First-principles data

CuAlC2O6 [R-3], +1.5% biaxial strain in the (0001) plane by PBEsol (remark: without LO-TO splitting) -> highest zone-center phonon frequency 1399 cm-1
BaSrPb2O6 [Fm-3m] by MACE-MPA-0 (machine-learned potential) (remark: without LO-TO splitting) -> highest zone-center phonon frequency 669 cm-1
CuN2TiTl [P-4m2] by PET-MAD-S 1.6 (machine-learned potential) (remark: without LO-TO splitting) -> highest zone-center phonon frequency 533 cm-1
Ca3O9W2 [R-3c] by MACE-MPA-0 (machine-learned potential) (remark: without LO-TO splitting) -> highest zone-center phonon frequency 815 cm-1
CGeSe4 [Cc] by MACE-MPA-0 (machine-learned potential) (remark: without LO-TO splitting) -> highest zone-center phonon frequency 477 cm-1
Cs2PbSnCl6 [P4/mmm] by PBE (remark: without LO-TO splitting) -> highest zone-center phonon frequency 225 cm-1
Zn3S2Te [I-4m2], -3% biaxial strain in the (001) plane by SevenNet-0 (machine-learned potential) (remark: without LO-TO splitting) -> highest zone-center phonon frequency 282 cm-1
CoRh [P-6m2], (0001) biaxial strain, ε∥ = +3%, ε⊥ = 0 by PBEsol (remark: without LO-TO splitting) -> highest zone-center phonon frequency 254 cm-1
BaHf2O6Pb [I-42m] by SevenNet-0 (machine-learned potential) (remark: without LO-TO splitting) -> highest zone-center phonon frequency 776 cm-1
CdMoTa2 [Fm-3m] by PBEsol (remark: without LO-TO splitting) -> highest zone-center phonon frequency 195 cm-1
AgO (silver(II) oxide) [P4_2/mmc], -0.75% (001) biaxial strain by LDA (remark: without LO-TO splitting) -> highest zone-center phonon frequency 516 cm-1
ZnTe [F-43m] by bond-order (force field) (remark: without LO-TO splitting) -> highest zone-center phonon frequency 241 cm-1; vs experiment: highest zone-centre phonon = 176.8 cm⁻¹ (inelastic neutron scattering at room temperature)
InGaSe2 [R3m], at 6 GPa by LDA (remark: without LO-TO splitting) -> highest zone-center phonon frequency 294 cm-1
AsFSr2 [P4/mmm], -3% (001) biaxial strain by SevenNet-l3i5 (machine-learned potential) (remark: without LO-TO splitting) -> highest zone-center phonon frequency 264 cm-1
wurtzite aluminum arsenide [P6_3mc], -1.5% (0001) biaxial strain by PBEsol (remark: without LO-TO splitting) -> highest zone-center phonon frequency 364 cm-1; vs experiment: unstrained AlAs (zinc blende, F-43m): highest zone-centre phonon = 363 cm⁻¹ (Raman)
ordered In0.5Ga0.5As [P3m1], +0.75% (11-20) biaxial strain by PBEsol (remark: without LO-TO splitting) -> highest zone-center phonon frequency 245 cm-1